{"formula": "MgZnO2", "sg": "R3m", "xc": "PBEsol", "lattice constant a [Å]": 3.234, "lattice constant c [Å]": 15.71, "density [g/cm³]": 4.260, "mean distance to the nearest neighbour [Å]": 1.969, "shortest distance from Mg to its first shell of neighbours [Å]": 1.965, "longest distance from Mg to its first shell of neighbours [Å]": 1.977}
{"formula": "Al4CoNi2Pt", "sg": "P4/mmm", "case": "using the Ru2CoPtAl4 cell parameters", "xc": "PBEsol", "density of states within about 0.2 eV of the Fermi level [states/eV per atom]": 0.458, "spin polarisation near the Fermi level [%]": 6.38, "largest spin moment on one atom [μB]": 0.392}
{"formula": "HfO4V", "sg": "Cmmm", "case": "+0.75% [001] uniaxial strain", "xc": "PBE", "theoretical band gap [eV]": 0.0}
{"formula": "TaW5", "sg": "Cmmm", "case": "at 3 GPa", "xc": "PBE", "density of states within about 0.2 eV of the Fermi level [states/eV per atom]": 0.410}
{"formula": "CoCuPSb", "sg": "P3m1", "case": "-1% isotropic strain within the (11-20) plane", "xc": "PBE", "lattice constant a [Å]": 3.673, "lattice constant c [Å]": 5.373, "density [g/cm³]": 7.208, "mean distance to the nearest neighbour [Å]": 2.367, "shortest distance from Co to its first shell of neighbours [Å]": 2.269, "longest distance from Co to its first shell of neighbours [Å]": 2.568}
{"formula": "NbVZn6", "sg": "P4/mmm", "xc": "SevenNet-0 (machine-learned potential)", "bulk modulus [GPa]": 117}
{"formula": "GeTi", "sg": "F-43m", "case": "at 4 GPa", "xc": "PET-OMAD-S (machine-learned potential)", "volume [Å³/atom]": 23}
{"formula": "Si4GeSn3", "sg": "P2", "case": "+1% uniaxial strain along [010]", "xc": "GFN1-xTB (tight binding)", "energy relative to the unstrained cell [meV/atom]": 0.497, "uniaxial stress, positive in tension [GPa]": 0.513}
{"formula": "CdSSe4Zn4", "sg": "R3m", "case": "-0.75% [0001] uniaxial strain", "xc": "PBE", "lattice constant a [Å]": 4.079, "lattice constant c [Å]": 49.90, "density [g/cm³]": 5.003, "mean distance to the nearest neighbour [Å]": 2.459, "shortest distance from S to its first shell of neighbours [Å]": 2.350, "longest distance from S to its first shell of neighbours [Å]": 2.448}
{"formula": "AsGa4P2Sb", "sg": "R3m", "xc": "PBE", "remark": "without LO-TO splitting", "highest zone-center phonon frequency [cm-1]": 343}
{"formula": "AlC2Mn2", "sg": "Cmmm", "case": "using the Mn2AlB2 cell parameters", "xc": "PBEsol", "net magnetic moment [μB/atom]": 0.5}
{"formula": "Bi3Cs5Sr2", "sg": "I4/mmm", "xc": "PBEsol", "remark": "without LO-TO splitting", "highest zone-center phonon frequency [cm-1]": 108}
{"formula": "In2SeTe", "case": "2D sheet", "xc": "PBEsol", "remark": "doubtful", "electron affinity [eV]": 4.2}
{"formula": "Al4As3Ga4Sb5", "sg": "P3m1", "xc": "PET-OMat-S (machine-learned potential)", "lowest optical phonon at the zone centre (negative if imaginary) [cm⁻¹]": 25.02}
{"formula": "MgS2Se2Zn3", "sg": "P3m1", "xc": "PBE", "lattice constant a [Å]": 3.987, "lattice constant c [Å]": 13.15, "density [g/cm³]": 4.058, "mean distance to the nearest neighbour [Å]": 2.414}
{"formula": "Ga4B2N3P3", "sg": "P3m1", "case": "at 1.5 GPa", "xc": "LDA", "volume [Å³/atom]": 12}
{"formula": "hexagonal GeO2", "case": "+1.5% [11-20] uniaxial strain, lateral dimensions fixed", "experiment": "unstrained GeO2 (hexagonal, quartz type, P3121): band gap 6.6 eV", "xc": "HSE06", "theoretical smallest direct gap [eV]": 5.122}
{"formula": "B2 AlRh", "sg": "Pm-3m", "xc": "CHGNet 0.3.0 (machine-learned potential)", "bulk modulus [GPa]": 147}
{"formula": "GeSi2O6", "sg": "C2", "case": "+3% shear strain between [010] and [100]", "xc": "PET-OMat-S (machine-learned potential)", "lowest optical phonon at the zone centre (negative if imaginary) [cm⁻¹]": 120.6}
{"formula": "tetragonal perovskite O3PbTi", "case": "at 8 GPa", "experiment": "O3PbTi (P4mm) at ambient pressure: volume 12.62 Å³/atom (298 K, diffraction)", "xc": "PBEsol", "volume [Å³/atom]": 12}
{"formula": "KNi2PBr", "sg": "I4mm", "case": "at 4 GPa", "xc": "WC", "theoretical band gap [eV]": 0.0}
{"formula": "AlC2V", "sg": "P3m1", "xc": "PET-OMAD-S (machine-learned potential)", "lowest optical phonon at the zone centre (negative if imaginary) [cm⁻¹]": 147.7}
{"formula": "FeNiPt2", "sg": "P4/mmm", "case": "+3% isotropic strain within the (110) plane", "xc": "PBE", "net magnetic moment [μB/atom]": 1.2}
{"formula": "L12 AuAg3", "sg": "Pm-3m", "xc": "rSCAN", "volume [Å³/atom]": 17}
{"formula": "α-Sn", "sg": "Fd-3m", "case": "at 2 GPa", "experiment": "Sn (Fd-3m) at ambient pressure: band gap 0 eV (at an unstated temperature)", "xc": "PBEsol", "theoretical band gap [eV]": 0.0}
{"formula": "MgZn3Se2Te2", "sg": "Pm", "xc": "PBEsol", "formation energy [eV/atom]": -0.6}
{"formula": "L12 Ni3Pt", "xc": "PBEsol", "elastic constant C44 [GPa]": 142.7, "largest spin moment on one atom [μB]": 0.752}
{"formula": "Ni3Co4", "sg": "I4/mmm", "xc": "MACE-MPA-0 (machine-learned potential)", "elastic constant C44 [GPa]": 140.7, "Poisson's ratio (Hill average)": 0.284, "longitudinal speed of sound in a polycrystal [km/s]": 6.339, "transverse speed of sound in a polycrystal [km/s]": 3.480, "elastic Debye temperature [K]": 520.3}
{"formula": "CrVS4", "sg": "P-6m2", "case": "+1.5% biaxial strain in the (0001) plane, other dimensions held", "xc": "PBE+D3(BJ)", "net magnetic moment [μB/atom]": 0.1}
{"formula": "ZrTiMoC", "sg": "P-6m2", "xc": "LDA", "theoretical band gap [eV]": 0.0}
{"formula": "O2Sn", "sg": "I4/m", "case": "+1.6% [001] uniaxial strain", "experiment": "unstrained O2Sn (rutile, P42/mnm): band gap 3.5 eV", "xc": "PBE", "theoretical band gap [eV]": 1.6}
{"formula": "VW4Ge3Si7", "sg": "Cm", "case": "-1.2% biaxial strain in the (100) plane", "xc": "PET-OMat-S (machine-learned potential)", "energy relative to the unstrained cell [meV/atom]": 5.888, "mean in-plane stress, positive in tension [GPa]": -5.787}